First-principles data

Within GGA-PBE, SrTi2ZrO6 [#123] (under 4 GPa) is found to have a calculated band-gap energy of 0.00 eV.

In the lab, Au (Fm-3m) shows a volume of 16.96 Å³/atom (diffraction). Within LAK, Au [Im-3m] is found to have an atomic volume of 19.4 Å3/atom.

In experiments on unstrained CdTe (sphalerite, F-43m), the band gap is 1.5 eV (at Γ). CdTe (biaxially strained by -2.4% in the (001) plane) was studied in GW (G0W0@LDA), where its calculated minimum direct energy gap equals 1.140 eV.

InGaTe3 [#12] was studied in r²SCAN, where its formation energy equals -0.25 eV atom⁻¹.

Within AM05, B2 ZrRu [Pm-3m] is found to have an electronic density of states near the Fermi level (within about 0.2 eV) of 0.301 states/eV per atom and a Fermi-surface average of v_F of 6.510 10⁵ m/s.

Li2Ca2PAs [Pmm2] was studied in GGA-PBE (remark: doubtful: the gap is so narrow that the bands may be inverted), where its electron effective mass m* equals 0.62 m_0.

Within GGA-PBEsol, PbCdSeTe [R3m] is found to have a calculated density of 7.969 g cm⁻³, an average distance from each atom to its closest neighbor of 2.940 Å, a length of lattice vector a of 4.271 Å, a lattice parameter c of 20.82 Å and a mean distance d_avg of the 6 nearest atoms from the Pb site of 3.116 Å.

Within GGA-PBE, La3CeO4 [#38] (under 15 GPa) is found to have a net magnetization of 0.60 μB/atom.

MgMnSSe [R3m] was studied in HSE (remark: not the ground state), where its largest local spin magnetic moment μ_spin equals 4.442 μ_B.

TiMoGe2Si2 [#5] (biaxially strained by +2.4% in the (100) plane) was studied in GGA-PBE, where its electronic density of states near the Fermi level (within about 0.2 eV) equals 0.439 states/eV per atom.

BaCa2S3 [#164] was studied in GGA-PBEsol, where its bulk modulus B equals 55 GPa.

Experiment gives Si0.75Ge0.25 (diamond-type random alloy, Fd-3m) a highest zone-centre phonon of 502 cm⁻¹ (film, 300 K, Raman scattering). Within PET-OMat-S (machine-learned potential), GeSi3 [#156] (remark: without LO-TO splitting) is found to have a highest-frequency Γ mode without LO–TO splitting of 483 cm-1.

Within rev-vdW-DF2, HfSnS4 [#156] (+0.75% [1-100]/[11-20] shear strain) is found to have a strain energy of 0.198 meV per atom and a shear stress τ of 0.387 GPa.

MgAg2SiTe4 [Ama2] was studied in SevenNet-0 (machine-learned potential) (remark: doubtful: it relaxed to a cell whose proportions differ from the given one's by over 8%), where its atomic volume equals 32.6 Å3/atom.

When MgZn3O4 (alloy, P63mc) is measured, the band gap is 3.83 eV (film, optical absorption). MgZn3O4 [#8] was studied in r²SCAN, where its calculated band-gap energy equals 1.76 eV.

Within GGA-PBEsol, AlBNP [#156] (remark: without LO-TO splitting) is found to have a highest-frequency Γ mode without LO–TO splitting of 853 cm-1.